DFT results

monoclinic Hf2N3Y2 (C2/m); r²SCAN+rVV10; formation energy per atom -1.74 eV/atom
CuAlTe2 (I-42d), Zn on Al's site; a hydrogen-like model (on r²SCAN's band mass) (remark: a hydrogen-like estimate); acceptor ionization energy ΔEA from the valence band edge 0.06 eV; trap depth of the deepest defect level, relative to the nearest band edge 0.06 eV
triclinic ordered Hf0.25Zr0.75O2 (P-1); r²SCAN; magnetization M 0.00 Bohr magnetons per atom
Sc3Cu2Ga (P-3m1), (10-18) surface; r²SCAN+rVV10; vacuum work function 3.56 eV
orthorhombic MgNiTb (Cmcm), (0 1 0) slab; r²SCAN (remark: on (010), C next to Mg, H to Mg and Tb); r2SCAN energy of CH4 fragments coadsorbed on neighboring sites -0.15 eV
trigonal Al2K2O7Sb2 (P-3m1); r²SCAN; calculated density 3.64 g/cc; ΔE vs. competing phases -44 meV per atom; E_coh 4.94 eV/atom
hexagonal Al3Hf4 (P6/mmm), (21-31) slab; r²SCAN; surface energy 2.15 J/m2
monoclinic Ba2S8Sn3 (C2/m), (3 1 -1) slab; r²SCAN; VBM depth below vacuum 5.92 eV
orthorhombic CuGaMg2S4 (Pmn21), (0 1 0) slab; r²SCAN+rVV10; surface energy 0.69 J/m2
orthorhombic Ba3Sn5 (Cmcm), (1 0 0) slab; r²SCAN; surface energy 0.55 J/m2
orthorhombic CRe2 (Pbcn); r²SCAN; shear modulus of elasticity 132 GPa; elastic modulus 353 GPa
rhombohedral Ag2Pd3 (R-3m); r²SCAN; bulk modulus 148 GPa
cubic BrMoS (F-43m); r²SCAN+rVV10; calculated density 5.60 g/cc; ΔE vs. competing phases -44 meV per atom; E_coh 4.45 eV/atom
Zr4CN3 (R-3m); r²SCAN; calculated density 7.05 g/cc; ΔE vs. competing phases 14 meV per atom; E_coh 7.32 eV/atom; DOS at the Fermi level 0.29 per eV per atom
triclinic Ba8F32MgNi7 (P1); r²SCAN+U (remark: the magnetic order is undecided); largest local moment 1.73 μ_B; volume magnetization μ0M 0.03 T; energy by which FM order is favored over the best competing order -25 meV per magnetic atom
cubic As6Rh7Y4 (Im-3m); r²SCAN; shear modulus of elasticity 64 GPa; elastic modulus 168 GPa
rhombohedral AsCuGeSe (R3m), face: (0 1 2); RPBE (remark: on (01−12)); potential of zero charge (RPBE) 0.30 V; areal double-layer capacitance Cdl from DFT-RPBE 14.2 μF/cm²
MgZn4O5 (I-4m2); HSE; computed band-gap energy 2.83 eV [experiment: Zn0.8Mg0.2O (alloy, wurtzite, P63mc): optical gap = 3.75 eV (film, 300 K, nominal composition, Mg fraction 0.1725 by EDX, Tauc plot of absorption)]
zinc monoxide, no spin; r²SCAN; volume per atom 11.8 A^3/atom [experiment: ZnO (P63mc): volume = 11.90 Å³/atom (293 K, diffraction)]
cubic MgMo2O4 (Fd-3m); a search for hops corrected in HSE06 (with a learned potential, which alone relaxed some or all structures) (remark: here with no correction for the supercell's size); activation energy for oxygen migration by the vacancy mechanism along the most favourable path, calculated with HSE06 1.70 eV
Lu3ScS6 (R3), Ca on Lu's site; the study of a defect (r²SCAN, against HSE06's band edges); ΔHf of the defect at EF = E_VBM + Eg/2 in its most favorable growth limit 0.21 eV
trigonal Fe2O6Sr (P-31m); r²SCAN; volume per atom 12.3 A^3/atom
monoclinic Mo5Nb5Si6 (Cm), (1 1 1) slab; r²SCAN; surface energy 2.36 J/m2
tetragonal lanthanum monoantimonide (P4/mmm), (1 0 2) slab; r²SCAN+rVV10; vacuum work function 3.30 eV
monoclinic ordered ZnSiAs1.5P0.5 (C2); an optimally tuned hybrid (PBE-based, with a spin-orbit correction); computed band gap indirectness (E_dir − Eg) from the optimally tuned hybrid 0.00 eV
1:2 ordered perovskite barium magnesium tantalum oxide, (01-12) slab; r²SCAN; surface energy 1.02 J/m2
LaAu3Zn2 (Cmcm); r²SCAN; bulk modulus 85 GPa
orthorhombic In5Y3 (Cmcm), (1 1 0) slab; r²SCAN; surface energy 0.97 J/m2
monoclinic Al2Te6Zn3 (C2), (2 0 -1) slab; r²SCAN+rVV10; VBM depth below vacuum 5.38 eV
tetragonal Ge2LaRu2 (I4/mmm); r²SCAN; formation energy per atom -0.74 eV/atom
H-phase AlNTi2, S at an interstitial site (S_i); r²SCAN; single-atom sulfur binding energy in the host -1.26 eV; lattice volume expansion due to a single sulfur interstitial 15.0 Å3; change in total magnetic moment of the cell on adding one S atom 0.00 μ_B
UMn6Ge6 (Immm); r²SCAN; formation energy per atom -0.20 eV/atom